Calculated properties

NiAg in Pmma, AFM stacking of FM (010) layers
functional: PBEsol
volume: 13.5 Å³ per atom

Pb3Cd2S5 in I4/mmm
functional: HISS+SOC
theoretical smallest direct gap: 0.885 eV
hole mass (harmonic mean over directions): 0.213 m_e

AlGaO3 in C2/c, under biaxial strain of -0.8% in the (001) plane
functional: r2SCAN
lattice constant a: 9.273 Å
lattice constant b: 8.411 Å
lattice constant c: 5.031 Å
density: 4.944 g/cm³
mean distance to the nearest neighbour: 1.841 Å
shortest distance from Ga to its first shell of neighbours: 1.812 Å

HgCN2 in P21/c, -1% biaxial strain in the (001) plane
functional: HSE06
onset of strong absorption (10 per μm): 4.086 eV
reflectance at 589 nm: 14.02 %
refractive index at 589 nm: 2.197
extinction coefficient at 589 nm: 0.000
refractive index at 193 nm: 2.122
extinction coefficient at 193 nm: 0.656

Ga2Al6N4Sb3As in Cm, +4.5% uniaxial deformation along [010]
functional: mBEEF
density of states within about 0.4 eV of the Fermi level: 0.168 states/eV per atom

PtN2 in Pa-3, under biaxial strain of -1% in the (111) plane
functional: N12
theoretical smallest direct gap: 1.689 eV

Mn7Al2 in P-3m1
functional: PBEsol
remark: doubtful
density: 7.261 g/cm³
mean distance to the nearest neighbour: 2.358 Å
lattice constant a: 3.975 Å
lattice constant c: 7.330 Å
mean distance from the Mn site to its first shell of neighbours: 2.495 Å

BeZn3TeS3 in Imm2, Cm atomic arrangement with 42% mixed pairs
functional: r²SCAN0
median energy of the optical transitions: 7.854 eV

Ti4IrCo in P4/mmm, shear strain of +1.2% between the [100] and [001] directions
functional: vdW-DF
density of states within about 0.2 eV of the Fermi level: 0.607 states/eV per atom
spin polarisation near the Fermi level: 3.81 %

NbAl8 in I4/mmm
functional: PBEsol+DMFT
largest lasting moment of a d shell in the paramagnet: 0.206 μB
largest instantaneous moment of a d shell: 1.756 μB
mass enhancement of the quasiparticles: 1.067

Y4LaIn3O12 in P-1
functional: r2SCAN
density: 6.218 g/cm³
mean distance to the nearest neighbour: 2.175 Å
lattice constant a: 5.534 Å
lattice constant b: 5.854 Å
lattice constant c: 8.505 Å
mean distance from the La site to its 6 nearest neighbours: 2.379 Å

H8P2ClF in F-43m
functional: LDA
theoretical band gap: 4.54 eV

B11 TiAu in P4/nmm, -3% biaxial strain in the (110) plane
functional: TM
volume: 15.9 Å³ per atom
observed: unstrained TiAu (Pm-3m): volume = 17.23 Å³/atom (diffraction)

Mo2CrRuN4 in P-3m1
functional: TM
volume: 9.5 Å³ per atom

Fe7Co in R-3m
functional: AM05
remark: doubtful: it includes the strain energy of another functional's geometry
energy of formation: 0.00 eV per atom

C32H22CuN8O4S4 in P1, at 2 gigapascals
functional: PBEsol+DMFT
largest lasting moment of a d shell in the paramagnet: 0.082 μB
largest instantaneous moment of a d shell: 0.373 μB
mass enhancement of the quasiparticles: 1.031